Computed values

Al3 As1 In2 P4 [No. 160] by r2SCAN+D4 => theoretical energy band gap 1.02 eV
Ca1 F6 Ti1 [No. 148] by HSEsol => theoretical energy band gap 7.00 eV
S1 Sb1 Se2 Zn1 [No. 2] by HSE06+D3(BJ) => theoretical energy band gap 1.08 eV
As2 Ba1 Pd2 [No. 123] by rSCAN => theoretical energy band gap 0.00 eV [lab value: band gap = 0 eV (a metal, no gap)]
O6 Sr1 Te2 [No. 146] by HSE06+D3 => theoretical energy band gap 4.64 eV
Cd1 Mg1 O2 [No. 160], at 4 GPa by HSE06 => theoretical energy band gap 2.21 eV
Cd5 S1 Se3 Te1 [No. 160], uniaxially strained by -1.2% along [11-20] by LDA => theoretical energy band gap 0.00 eV
AuLi4 [I4/mmm], on the lattice of AuMg4 by PBEsol => theoretical energy band gap 0.00 eV
C1 N3 Nb2 W2 [No. 6] by optB88-vdW => theoretical energy band gap 0.00 eV
Ga1 In4 Sb5 [No. 44], (001) in-plane biaxial strain of -2.4% by mBEEF => theoretical energy band gap 0.00 eV [lab value: unstrained Ga0.2In0.8Sb (alloy, F-43m): band gap = 0.23 eV (polycrystal, 300 K, electrical and optical)]
Cd1 Te4 Zn3 [No. 115] by HSE06 => theoretical energy band gap 1.91 eV
Br2 H3 I1 S3 Th3 [No. 8] by vdW-DF-cx => theoretical energy band gap 2.96 eV
Au1 Ba1 Mg2 Si1 [No. 107] by HSE06 => theoretical energy band gap 0.00 eV
Pt5 W1 [No. 155] by LDA => theoretical energy band gap 0.00 eV
InVO4-III, (100) in-plane biaxial strain of -1.5% by r2SCAN => theoretical energy band gap 3.58 eV
Ca2 Cd1 Te4 Zn1 [No. 82] by DD-RSH-CAM => theoretical energy band gap 3.24 eV
Ag1 Al1 S2 [No. 166] by HISS => theoretical energy band gap 3.00 eV [lab value: Ag1 Al1 S2 (I-42d): band gap = 3.13 eV (single crystal, room-temperature gap)]
Rh3Al5 [Cmm2], on the lattice of Ag3Al5 by HSE06 => theoretical energy band gap 0.00 eV
Ca1 O6 V2 [No. 12] by LAK => theoretical energy band gap 3.32 eV
O6 Sb1 Sc1 Sr2 [No. 87], (110) in-plane biaxial strain of +0.8% by HSE06 => theoretical energy band gap 5.53 eV
Hg2 Pb1 S1 Se1 Te1 [No. 4], fixed CdHg2TeSSe cell by HSE06 => theoretical energy band gap 1.51 eV
N9 Sb1 [No. 148], at 8 GPa by HSE06+D3(BJ) => theoretical energy band gap 2.89 eV
gamma TiAl, uniaxially strained by -2% along [001] by optB88-vdW => theoretical energy band gap 0.00 eV [lab value: unstrained TiAl (phase not stated): band gap = 0 eV (metallic, no gap)]
Ag4 Pd1 Sn1 [No. 12] by HSE06 => theoretical energy band gap 0.00 eV